Calculated properties

monoclinic SiGe5N8 (Pm); HSE06@PBE; calculated VBM–CBM gap: 4.03 eV
rhombohedral Hf2CN (R-3m), +1% biaxial strain in the (11-20) plane; PBE; calculated VBM–CBM gap: 0.00 eV
matlockite (PbFCl) (P4/nmm), at 4 GPa; GLLB-SC; calculated VBM–CBM gap: 5.65 eV; vs measured: PbFCl (P4/nmm) at ambient pressure: band gap 5.2 eV (single crystal, reflection spectroscopy)
Ge4SSeTe2, two-dimensional structure, +0.8% biaxial strain in its plane; HSE06@PBE; calculated VBM–CBM gap: 1.21 eV
B2 RuTi, at 2.5 GPa; r²SCAN; calculated VBM–CBM gap: 0.00 eV; vs measured: RuTi (B2, Pm-3m) at ambient pressure: band gap 0 eV (a metal, no gap)
orthorhombic MoW3O12 (Pmm2), -2.4% biaxial strain in the (001) plane; PBE; calculated VBM–CBM gap: 0.33 eV
orthorhombic Zn2AuMn3 (Cmmm), -0.8% uniaxial strain along [001]; PBEsol; calculated VBM–CBM gap: 0.00 eV
α-Cr2O3; LAK; calculated VBM–CBM gap: 2.84 eV; vs measured: band gap 3.5 eV (eskolaite)